Within HSE06 hybrid DFT, Ag8In [I4/mmm] is found to have a volume of 18 Å³ per atom.
IrRu5MoW [P1] was studied in HSE06 hybrid DFT (remark: doubtful: it includes the strain energy of another functional's geometry), where its energy relative to the Amm2 order equals 0.490 meV/atom.
TiCoCu [I4mm] (+2.4% biaxial strain in the (001) plane) was studied in DFT (PBEsol), where its strain normal to the (001) plane equals -2.355 %.
Within rVV10, C2H5N3O3 [Cc] (at 1 GPa) (remark: doubtful) is found to have a hole mass (harmonic mean over directions) of 3.372 m_e.
Within r2SCAN meta-GGA, ordered SrAl0.5Ga0.5SnH [P3m1] is found to have a density of 4.767 g/cm³, a mean distance to the nearest neighbour of 2.182 Å, a lattice constant a of 4.473 Å, a lattice constant c of 20.56 Å and a mean distance from the Sr site to its 3 nearest neighbours of 2.616 Å.
Pt2SnSSe5 [P3m1] (-3.6% biaxial strain in the (0001) plane) was studied in r2SCAN+D3(BJ), where its volume equals 22 Å³ per atom.
Within HSE06+D3(BJ), RuI3 (ruthenium triiodide) [P6_3/mcm] (remark: doubtful: the cells may be in different spin or electronic states, so their differences needn't come from the stated change) is found to have a density of states within about 0.2 eV of the Fermi level of 0.294 states/eV per atom.
ScLiSeTe [R3m] was studied in HSE06 hybrid DFT, where its calculated band gap equals 1.7 eV.
Within DD-PBE0, β-GaS [P63/mmc] (at 2 GPa) is found to have a calculated smallest direct gap of 2.677 eV. In experiments on GaS (P63/mmc) at ambient pressure, the smallest direct gap is 2.92 eV (modulated reflectance at room temperature).
Ga2Cu4HfSc [P4/mmm] was studied in DFT (PBEsol), where its calculated band gap equals 0.0 eV.
Within DFT (PBEsol), ZnPt2Si [P2_1/m] is found to have a calculated band gap of 0.0 eV.
CuRuCaSi2 [C2] was studied in AM05, where its density of states within about 0.4 eV of the Fermi level equals 0.470 states/eV per atom.